Computed values

At the r²SCAN level, the (100) surface of BaB6 [Pm-3m] shows a work function of 2.40 eV. In experiments on it, the work function is 3.4 eV ((100) face, 300 K, field-emission retarding potential).

According to r²SCAN, Be35MoO36 [#156] has a volume of 7.1 Å³/atom.

At the r²SCAN+rVV10 level, niobium shows a density of 8.64 g/cm³, a cohesive energy of 6.77 eV/atom and a states at Fermi level of 1.401 per eV per atom. Experimentally, it has a density of 8.57 g/cm³ (cubic, 298 K) and a cohesive energy of 7.71 eV per atom.

At the r²SCAN+rVV10 level, a (3 3 1)-oriented ordered Hg0.25Cd0.75Te surface [#215] shows a surface energy of 0.42 J/m2.

According to r²SCAN+rVV10, HfZr9In2 [P4/mmm] has a volume of 22.4 Å³/atom.

According to r²SCAN, a (1 2 1)-oriented SiZr3 surface [#86] has a surface energy of 2.00 J/m2.

At the the study of a defect (r²SCAN, against HSE06's band edges) level, zinc replacing bismuth in bismuth oxytelluride [#139] shows a defect's formation energy in mid-gap, under the growth that favours it of 1.07 eV.

At the r²SCAN level, the (211) surface of Cu6TiVSe8 [F-43m] shows a surface energy of 0.58 J/m2.